double perovskite Ca2NiOsO6: theory against experiment

Band gap
- measured: 0.33 eV (polycrystal, transport gap from activated four-probe dc conductivity)
- calculated, r²SCANh: 0.74 eV
- calculated, r²SCAN: 0.00 eV
- calculated, r²SCAN+U: 0.00 eV
- calculated, GGA-PBE: 0.00 eV
- calculated, HSE: 0.97 eV

Net moment
- measured: 0.048 μB (saturation moment per atom, powder, 5 K, SQUID hysteresis loop to 5 T)
- calculated, r²SCAN: 0 μB/atom
- calculated, r²SCAN+U: 0 μB/atom
- calculated, PBE+U: 0 μB/atom
- calculated, GGA-PBE: 0 μB/atom
- calculated, r²SCANh: 0 μB/atom